When strontium pyroniobate (Ima2) is calculated with DFT (r2SCAN), the volume is 13.9 Å³ per atom. In experiments on Sr2Nb2O7 (Cmc21), the volume is 13.58 Å³/atom (diffraction).
We ran r2SCAN's bands fitted to HSE06's (with spin-orbit coupling) on Tl2Pd3S4 (Fmmm) and found that its band gap of the bands used, in HSE06 with spin-orbit coupling, negative for an overlap is 1.24 eV.